GGA-PBE predicts that Ru₂Sc₂GeSi (No. 31) (lattice fixed to that of Y₂Ru₂GeSi) has a density of states within about 0.4 eV of the Fermi level of 0.743 states/eV per atom.
r²SCAN predicts that hcp La has a density of states within about 0.2 eV of the Fermi level of 1.652 states/eV per atom.
GGA-PBEsol predicts that Y2ScAlO6 (P-6m2) (at 3 GPa) has a calculated smallest direct gap of 3.120 eV.
PBE+U gives VMnNaO₄ (No. 62) a lattice constant a of 9.721 Å, a lattice constant b of 6.959 Å and a lattice constant c of 5.388 Å. In experiments on it, a = 9.563, b = 6.882, c = 5.316 Å (293 K, diffraction, on the paper's own axes).
HSE06@PBE gives chalcopyrite MgSiN₂ a calculated band gap of 4.76 eV. As measured, MgSiN2 (wurtzite-type superstructure, orthorhombic, Pna21) has a band gap of 5.6 eV (powder, X-ray absorption and emission spectroscopy).
WC gives ZrGeSi₂O₈ (No. 143) (pressurized to 8 GPa) a calculated smallest direct gap of 4.923 eV.
MACE-MPA-0 (machine-learned potential) predicts that CoIr₅Si₂Ge (No. 6) has a shear modulus (Hill average) of 71.09 GPa, a Young's modulus (Hill average) of 195.6 GPa, a Poisson's ratio (Hill average) of 0.376, a longitudinal speed of sound in a polycrystal of 4.806 km/s, a transverse speed of sound in a polycrystal of 2.146 km/s and an elastic Debye temperature of 301.0 K.
GGA-PBEsol gives ScAl3O6 (Cm) a hole mass (harmonic mean over directions) of 0.789 m_e.
GLLB-SC predicts that SnSi₄Ge₅ (No. 82) (+1.6% uniaxial deformation along [001], cell otherwise fixed) has a mean electron mass of 0.27 electron masses.
HSE06@PBE gives NaH (Fm-3m) (-2.25% biaxial strain in the (001) plane, other dimensions held) a calculated band gap of 4.93 eV.
r²SCAN predicts that NbTiO₄ (No. 115) has a density of states within about 0.2 eV of the Fermi level of 0.593 states/eV per atom, a spin polarisation near the Fermi level of 98.10 % and a largest spin moment on one atom of 0.511 μB.
r²SCAN gives NbLiS₃ (No. 161) (-4.5% equibiaxial strain in (0001)) a calculated band gap of 0.92 eV.
GGA-PBEsol predicts that NbTiCN (No. 123) has a volume of 10.2 Å³ per atom.
Tersoff (force field) gives GeSi9 (Imm2) a volume of 20.3 Å³ per atom.
HSE06@PBE gives Ge₃Si₃N₈ (No. 6) (-0.5% uniaxial strain parallel to [001]) a calculated smallest direct gap of 4.766 eV.
r2SCAN+D3(BJ) gives AlBNSb (No. 187) (remark: without LO-TO splitting) a top optical phonon of 948 cm⁻¹.
GGA-PBE predicts that NiPdGeSi (No. 6) (+4.5% equibiaxial strain in (001)) has a density of states within about 0.2 eV of the Fermi level of 0.295 states/eV per atom, an energy relative to the unstrained cell of 31.75 meV/atom and a mean in-plane stress, positive in tension of 7.144 GPa.
TPSS gives Al₃P₂As (No. 156) (+0.5% uniaxial strain parallel to [0001]) a volume of 21.6 Å³ per atom.
TPSS predicts that NbBiSr₂O₆ (No. 123) has a density of states within about 0.2 eV of the Fermi level of 0.129 states/eV per atom.
GFN1-xTB (tight binding) gives SnSi3C4 (P-43m) (+0.5% uniaxial strain along [111]) a lowest optical phonon at the zone centre (negative if imaginary) of 188.5 cm⁻¹.
HSE gives NbScO₄ (No. 115) a calculated smallest direct gap of 3.549 eV. Experimentally, NbScO4 (monoclinic wolframite-type, P2/c) has a band gap of 4.8 eV (powder, UV-vis diffuse reflectance).
HSE06@PBE predicts that theta-Al2O3 (C2/m) (at 7.5 GPa) has a calculated smallest direct gap of 7.050 eV. Experiment gives Al2O3 (sapphire, R-3c) at ambient pressure a band gap of 9.0 eV (300 K).
GGA-PBEsol predicts that PtVSi (No. 216) (remark: without LO-TO splitting) has a top optical phonon of 291 cm⁻¹.
GGA-PBE predicts that InZnAg₆ (No. 123) (-1.6% uniaxial strain parallel to [100]) has a density of states within about 0.2 eV of the Fermi level of 0.297 states/eV per atom, an energy relative to the unstrained cell of 0.692 meV/atom and a uniaxial stress, positive in tension of -0.571 GPa.